{"compound": "hafnium titanate", "space_group": "No. 7", "measured": "HfTiO4 (Pbcn): density = 7.21 g/cm³", "method": "GGA-PBEsol", "density [g/cm³]": 7.054, "mean distance to the nearest neighbour [Å]": 1.932, "lattice constant a [Å]": 5.602, "lattice constant b [Å]": 4.721, "lattice constant c [Å]": 5.637, "β of the conventional cell [°]": 113.5}
{"compound": "Pb2SSe", "space_group": "Fd-3m", "method": "GGA-PBEsol", "density [g/cm³]": 8.067, "mean distance to the nearest neighbour [Å]": 2.982, "lattice constant a [Å]": 12.01}
{"compound": "fcc elemental ruthenium", "measured": "Ru (P63/mmc): density = 12.2 g/cm³ (at STP)", "method": "DFT-LDA", "density [g/cm³]": 12.84, "mean distance to the nearest neighbour [Å]": 2.644, "lattice constant a [Å]": 3.740, "mean distance from the Ru site to its 12 nearest neighbours [Å]": 2.644}
{"compound": "Ta4OSe7", "space_group": "P3m1", "method": "PBE+D3(BJ)", "density [g/cm³]": 8.985, "mean distance to the nearest neighbour [Å]": 2.516, "lattice constant a [Å]": 3.362, "lattice constant c [Å]": 24.41, "mean distance from the O site to its 3 nearest neighbours [Å]": 2.161}
{"compound": "NbPtS₂Se₂", "space_group": "No. 12", "method": "rVV10", "density [g/cm³]": 6.396, "mean distance to the nearest neighbour [Å]": 2.517, "lattice constant a [Å]": 13.02, "lattice constant b [Å]": 3.620, "lattice constant c [Å]": 6.245, "β of the conventional cell [°]": 115.9}
{"compound": "BaSrTi2O6", "space_group": "Amm2", "method": "GGA-PBEsol", "density [g/cm³]": 5.659, "mean distance to the nearest neighbour [Å]": 2.061, "lattice constant a [Å]": 7.837, "lattice constant b [Å]": 5.579, "lattice constant c [Å]": 5.592, "mean distance from the Ti site to its 6 nearest neighbours [Å]": 1.972}
{"compound": "ZrGa₂", "space_group": "No. 70", "method": "GGA-PBE", "density [g/cm³]": 6.806, "mean distance to the nearest neighbour [Å]": 2.654, "lattice constant a [Å]": 5.649, "lattice constant b [Å]": 8.200, "lattice constant c [Å]": 9.721, "mean distance from the Ga site to its 10 nearest neighbours [Å]": 2.956}
{"compound": "TaMoC₂", "space_group": "No. 12", "method": "GGA-PBE", "density [g/cm³]": 11.51, "mean distance to the nearest neighbour [Å]": 2.157, "lattice constant a [Å]": 10.39, "lattice constant b [Å]": 3.124, "lattice constant c [Å]": 8.830, "β of the conventional cell [°]": 114.8}
{"compound": "Al3Sb2As", "space_group": "I-4m2", "method": "GGA-PBE", "density [g/cm³]": 3.959, "mean distance to the nearest neighbour [Å]": 2.607, "lattice constant a [Å]": 4.300, "lattice constant c [Å]": 18.12, "mean distance from the As site to its 4 nearest neighbours [Å]": 2.543}
{"compound": "ZnHgS₂", "space_group": "No. 166", "method": "DFT-LDA", "density [g/cm³]": 7.830, "mean distance to the nearest neighbour [Å]": 2.549, "lattice constant a [Å]": 3.655, "lattice constant c [Å]": 18.15, "mean distance from the Zn site to its 6 nearest neighbours [Å]": 2.497}
{"compound": "B1 aluminium nitride", "measured": "a = 4.045 Å (powder); AlN (point group 6mm, P63mc): density = 3.26 g/cm³", "method": "GGA-PBE", "density [g/cm³]": 4.040, "mean distance to the nearest neighbour [Å]": 2.035, "lattice constant a [Å]": 4.069, "mean distance from the Al site to its 6 nearest neighbours [Å]": 2.035}
{"compound": "Mg₂ZnO₃", "space_group": "No. 156", "system": "P3m1 ordering, 17% unlike pairs", "method": "DFT-LDA", "density [g/cm³]": 3.908, "mean distance to the nearest neighbour [Å]": 1.952, "lattice constant a [Å]": 3.239, "lattice constant c [Å]": 15.16}
{"compound": "K₂TaVO₆", "space_group": "No. 225", "method": "GGA-PBEsol", "density [g/cm³]": 5.746, "mean distance to the nearest neighbour [Å]": 2.073, "lattice constant a [Å]": 7.772, "mean distance from the V site to its 6 nearest neighbours [Å]": 1.891}
{"compound": "MgCuO₂", "space_group": "No. 156", "system": "P3m1 ordering, 38% unlike pairs", "method": "GGA-PBEsol", "density [g/cm³]": 4.579, "mean distance to the nearest neighbour [Å]": 2.016, "lattice constant a [Å]": 3.506, "lattice constant c [Å]": 16.33}
{"compound": "HfSeTe", "space_group": "P3m1", "method": "PBE+D3(BJ)", "density [g/cm³]": 8.052, "mean distance to the nearest neighbour [Å]": 2.732, "lattice constant a [Å]": 3.793, "lattice constant c [Å]": 6.374, "mean distance from the Hf site to its 6 nearest neighbours [Å]": 2.769}
{"compound": "YSc₃InN₅", "space_group": "No. 65", "method": "GGA-PBEsol", "density [g/cm³]": 5.573, "mean distance to the nearest neighbour [Å]": 2.249, "lattice constant a [Å]": 4.601, "lattice constant b [Å]": 23.01, "lattice constant c [Å]": 4.601}
{"compound": "lutetium orthoniobate", "space_group": "No. 4", "method": "GGA-PBE", "density [g/cm³]": 7.791, "mean distance to the nearest neighbour [Å]": 2.018, "lattice constant a [Å]": 5.173, "lattice constant b [Å]": 5.168, "lattice constant c [Å]": 5.360, "β of the conventional cell [°]": 99.21}
{"compound": "cinnabar-type mercury(II) telluride", "space_group": "No. 152", "measured": "HgTe (cubic, F-43m): density = 8.09 g/cm³", "method": "GGA-PBEsol", "density [g/cm³]": 10.03, "mean distance to the nearest neighbour [Å]": 2.968, "lattice constant a [Å]": 4.253, "lattice constant c [Å]": 10.41, "mean distance from the Te site to its 6 nearest neighbours [Å]": 3.007}
{"compound": "RuNi", "space_group": "No. 166", "method": "GGA-PBE", "density [g/cm³]": 10.61, "mean distance to the nearest neighbour [Å]": 2.591, "lattice constant a [Å]": 2.619, "lattice constant c [Å]": 12.62, "shortest distance from Ru to another atom [Å]": 2.591}
{"compound": "boron monophosphide", "space_group": "No. 42", "measured": "BP (F-43m): density = 2.89 g/cm³", "method": "PBE+D3(BJ)", "density [g/cm³]": 2.181, "mean distance to the nearest neighbour [Å]": 1.845, "lattice constant a [Å]": 3.203, "lattice constant b [Å]": 7.182, "lattice constant c [Å]": 5.531, "shortest distance from B to another atom [Å]": 1.845}
{"compound": "TaNbN2", "space_group": "Cm", "method": "r²SCAN", "density [g/cm³]": 11.55, "mean distance to the nearest neighbour [Å]": 2.212, "lattice constant a [Å]": 10.68, "lattice constant b [Å]": 2.905, "lattice constant c [Å]": 5.812, "β of the conventional cell [°]": 105.8}
{"compound": "TiCo₃Al₂", "space_group": "No. 164", "method": "GGA-PBEsol", "density [g/cm³]": 6.593, "mean distance to the nearest neighbour [Å]": 2.470, "lattice constant a [Å]": 4.038, "lattice constant c [Å]": 4.969, "mean distance from the Co site to its first shell of neighbours [Å]": 2.604}
{"compound": "osmium(VI) oxide", "space_group": "No. 221", "method": "r²SCAN", "density [g/cm³]": 7.519, "lattice constant a [Å]": 3.747}
{"compound": "Zn₅S₃SeTe", "space_group": "No. 160", "method": "GGA-PBEsol", "density [g/cm³]": 4.861, "mean distance to the nearest neighbour [Å]": 2.368, "lattice constant a [Å]": 3.931, "lattice constant c [Å]": 48.22, "mean distance from the Zn site to its 4 nearest neighbours [Å]": 2.412}
{"compound": "CuZr", "space_group": "Cmcm", "measured": "CuZr (amorphous): density = 7.404 g/cm³", "method": "GGA-PBE", "density [g/cm³]": 7.276, "mean distance to the nearest neighbour [Å]": 2.657, "lattice constant a [Å]": 3.239, "lattice constant b [Å]": 10.53, "lattice constant c [Å]": 4.141, "shortest distance from Cu to another atom [Å]": 2.544}
{"compound": "Zn₂SSe", "space_group": "No. 46", "method": "GGA-PBEsol", "density [g/cm³]": 4.828, "mean distance to the nearest neighbour [Å]": 2.353, "lattice constant a [Å]": 7.776, "lattice constant b [Å]": 7.778, "lattice constant c [Å]": 11.00}
{"compound": "ScRuFe₂O₆", "space_group": "No. 146", "method": "GGA-PBEsol", "density [g/cm³]": 5.648, "mean distance to the nearest neighbour [Å]": 1.960, "lattice constant a [Å]": 5.048, "lattice constant c [Å]": 14.13, "mean distance from the Sc site to its 6 nearest neighbours [Å]": 2.093}
{"compound": "AuIn₂", "space_group": "No. 225", "system": "under biaxial strain of -1% in the (001) plane", "measured": "unstrained AuIn2 (Fm-3m): density = 10.3 g/cm³", "method": "GGA-PBEsol", "density [g/cm³]": 10.31, "mean distance to the nearest neighbour [Å]": 2.816, "shortest distance from Au to its first shell of neighbours [Å]": 2.816, "longest distance from Au to its first shell of neighbours [Å]": 2.816, "strain normal to the (001) plane [%]": 1.085}
{"compound": "Ca₂ZrVS₆", "space_group": "No. 164", "method": "GGA-PBE", "density [g/cm³]": 3.037, "mean distance to the nearest neighbour [Å]": 2.503, "lattice constant a [Å]": 6.615, "lattice constant c [Å]": 5.984, "mean distance from the Ca site to its 9 nearest neighbours [Å]": 3.195}
{"compound": "CaF2-type PtGa₂", "measured": "a = 5.911 Å (fluorite)", "method": "GGA-PBEsol", "density [g/cm³]": 10.70, "mean distance to the nearest neighbour [Å]": 2.564, "lattice constant a [Å]": 5.922, "mean distance from the Pt site to its 8 nearest neighbours [Å]": 2.564}
{"compound": "wurtzite GaN", "space_group": "P63mc", "measured": "density = 6.15 g/cm³ (298 K), a = 3.189, c = 5.186 Å (300 K)", "method": "GGA-PBEsol", "density [g/cm³]": 6.113, "mean distance to the nearest neighbour [Å]": 1.946, "lattice constant a [Å]": 3.183, "lattice constant c [Å]": 5.185, "mean distance from the N site to its 4 nearest neighbours [Å]": 1.948}
{"compound": "Pb₆SSe₂Te₃", "space_group": "No. 156", "method": "GGA-PBEsol", "density [g/cm³]": 6.457, "mean distance to the nearest neighbour [Å]": 2.908, "lattice constant a [Å]": 4.266, "lattice constant c [Å]": 29.64, "mean distance from the Pb site to its 4 nearest neighbours [Å]": 3.031}